Experiment gives unstrained AlCo2Ti (Fm-3m) an ordered moment of 0.35 μB (for Co). With r2SCAN-L, we obtain for Heusler AlCo2Ti (uniaxial strain ∥ [001]: +3%) a near-Fermi-level density of states (DOS, window half-width ≈ 0.2 eV) of 0.369 states/eV per atom, an average vF of 3.365 10⁵ m/s, a spin polarisation of the electronic states near the Fermi level of 99.75 % and a largest local magnetic moment (spin contribution) of 0.660 μB.
With r2SCAN, we obtain for Y2Si2O7 in P2_1/m, #11 (+2% biaxial strain in (001), no Poisson relaxation) a mean nearest-neighbour (NN) spacing of 1.733 angstrom, a shortest O–neighbor distance in the first coordination shell of 1.616 angstrom and a maximum first-shell bond length around oxygen of 1.682 angstrom.
With HSE06, we obtain for GaNb2C in R-3m, #166 (at the lattice parameters of V2GaC) a theoretical energy gap of 0.00 eV.
With r2SCAN, we obtain for Sr2Fe4GeP3 in Amm2 a near-Fermi-level density of states (DOS, window half-width ≈ 0.2 eV) of 0.536 states/eV per atom.
With PET-MAD-S 1.6+D3(BJ) (machine-learned potential), we obtain for Sn3Hf2S6Se4 in P3m1, #156 (1 GPa) an atomic volume of 23.2 Å3/atom.
With PBEsol, we obtain for Al4Ni2PtTi in R3m, #160 a formation energy per atom of -0.62 eV/atom.
With PET-OMAD-S (machine-learned potential), we obtain for TiZr2CN2 in P3m1, #156 a formation energy per atom of -1.63 eV/atom.
With PBEsol, we obtain for CuMgSe2 in P-6m2, #187 a near-Fermi-level density of states (DOS, window half-width ≈ 0.2 eV) of 0.439 states/eV per atom, an average vF of 3.804 10⁵ m/s, a G_Hill of 14.22 GPa, a VRH Young's modulus of 39.67 GPa, a stiffness matrix element C11 of 85.17 GPa and a stiffness matrix element C12 of 71.62 GPa.
With rSCAN, we obtain for ScBiO3 in P-3m1 a harmonic mean of the directional hole effective masses of 1.024 m_0.
With MACE-MPA-0+D3(BJ) (machine-learned potential), we obtain for RuO4 in C2/c (-0.75% uniaxial strain along [100]) an E_strained − E_unstrained of 0.106 meV per atom and a longitudinal stress in uniaxial tension (+) or compression (−) of -0.303 GPa.
Calculations on Cu7Rh in Fm-3m, #225 with GAM yield a formation energy per atom of 0.00 eV/atom.
With OFR2, we obtain for YbRbSe2 in R-3m, #166 (biaxially strained by -1% in the (0001) plane) an atomic volume of 28.3 Å3/atom.
With mBEEF, we obtain for Hg4BeS5 in R3m, #160 a theoretical min. direct gap of 0.343 eV.
With vdW-DF-cx, we obtain for BiTi in P2_13, #198 (remark: doubtful: it includes the strain energy of another functional's geometry) a formation energy per atom of -0.22 eV/atom.
With r2SCAN, we obtain for Hg2Cd3S5 in Imm2, #44 (biaxially strained by +1.5% in the (001) plane) an atomic volume of 25.9 Å3/atom.
Calculations on ZrMgN2 in P3m1, #156 with PET-MAD-S 1.6 (machine-learned potential) yield a G_Hill of 72.21 GPa, a VRH Young's modulus of 188.9 GPa, a stiffness matrix element C11 of 318.5 GPa, a stiffness matrix element C12 of 111.0 GPa, a stiffness matrix element C13 of 68.03 GPa and a stiffness matrix element C33 of 345.2 GPa.
Calculations on PdCaPO6 in P312, #149 with r2SCAN yield a density ρ of 4.425 g/cc, a mean nearest-neighbour (NN) spacing of 1.803 angstrom, a cell parameter a of 4.878 angstrom, a c lattice constant of 4.981 angstrom and an average nearest-neighbor distance at the 6-coordinate Ca site of 2.359 angstrom.
With SevenNet-l3i5 (machine-learned potential), we obtain for CoLaSb in I4_1md, #109 (remark: doubtful: it relaxed to a cell whose proportions differ from the given one's by over 8%) a formation energy per atom of -0.63 eV/atom.
With MACE-MPA-0 (machine-learned potential), we obtain for CuPd2In2 in P-3m1 (remark: without LO-TO splitting) a highest phonon wavenumber at q = 0 (without LO–TO splitting) of 164 cm^-1.
With SG4, we obtain for Pb2SnSi13 in P-42m, #111 an atomic volume of 22.5 Å3/atom.
Calculations on Pd8Rh in I4/mmm, #139 (biaxially strained by +1.5% in the (001) plane) with SCAN+rVV10 yield a near-Fermi-level density of states (DOS, window half-width ≈ 0.2 eV) of 2.071 states/eV per atom.
With HSE12s, we obtain for CoCa8 in Fm-3m, #225 (uniaxial strain ∥ [110]: -1.5%) an atomic volume of 38.9 Å3/atom.
Calculations on AgCuY2Se4 in Pm, #6 (biaxially strained by +2.4% in the (001) plane) with HSE06 yield a theoretical min. direct gap of 2.291 eV.
Calculations on Zn7CdS6Se2 in P3m1, #156 with HSEsol yield a theoretical min. direct gap of 2.356 eV.